Computed values

As measured, the (110) surface of AlSb (F-43m) has an ionisation energy of 5.22 eV ((110) face).
Q: What does GGA-PBEsol give for the (110) facet of AlSb (4.4 Å film)?
A: The ionization potential is 5.16 eV.

Q: What does RPBE give for the (110) facet of PbCl₂ (space group Fm-3m) (4.9 Å film)?
A: The ionization potential is 6.72 eV.

Task: estimate the PBE0@PBE result for the (100) facet of Cs₂S₃ (space group Cmc2₁) (11.4 Å film).
Answer: ionization potential 5.32 eV

Q: What does GGA-PBE give for a sheet of SiGe5As3P3?
A: The ionization potential is 5.46 eV.

Task: estimate the revPBE result for the (0001) surface of 4H-Ge (space group P63/mmc) (20.0 Å film, hydrogen-capped).
Answer: ionization potential 4.23 eV

Q: What does HSE06@PBE give for the (100) facet of AlTaO₄ (space group I-4m2) (5.7 Å film)?
A: The ionization potential is 7.26 eV.

Q: What does HSEsol give for the (010) facet of ordered Sc₀.₇₅Al₀.₂₅N (space group C2/m) (7.7 Å film)?
A: The ionization potential is 3.96 eV.

Q: What does GGA-PBE give for a (110)-oriented slab of AlAs (about 14 Å thick, with P for the outermost As)?
A: The ionization potential is 5.28 eV.

When HgTe (F-43m) is measured, the ionisation energy is 5.5 eV (photoelectric threshold).
Task: estimate the PBEsol+D3(BJ) result for the (10-10) facet of wurtzite HgTe (15.9 Å film).
Answer: ionization potential 4.90 eV

Q: What does GGA-PBE give for the (010) facet of ordered In₀.₅Ga₀.₂₅Al₀.₂₅Sb (space group Cm) (11.4 Å film)?
A: The ionization potential is 4.61 eV.

Task: estimate the rev-vdW-DF2 result for the (100) facet of BiYO₂Te (space group I4mm) (7.8 Å film).
Answer: ionization potential 4.08 eV

Q: What does r²SCAN give for the (110) facet of tetragonal AgGaS₂ (8.0 Å film)?
A: The ionization potential is 6.20 eV.

Q: What does LDA give for an isolated sheet of 6R-PbI₂ (2 layers)?
A: The ionization potential is 6.27 eV.

Q: What does r2SCAN+D4 give for an isolated sheet of ordered BiSbSe₁.₅Te₁.₅ (space group C2/m) (2 layers)?
A: The ionization potential is 5.11 eV.

As measured, SnS2 (P-3m1) has an ionisation energy of 6.44 eV (single crystal, 300 K, slight surface contamination, possible band bending, XPS).
Q: What does r2SCAN+rVV10 give for an isolated sheet of 1T-SnS₂ (4 layers)?
A: The ionization potential is 7.05 eV.

In experiments on the (110) surface of InSb (F-43m), the ionisation energy is 4.77 eV (single crystal, (110) face, 300 K, p-type, 5e14 cm-3, photoelectric emission).
Task: estimate the GGA-PBEsol result for the (110) facet of InSb (11.7 Å film).
Answer: ionization potential 4.45 eV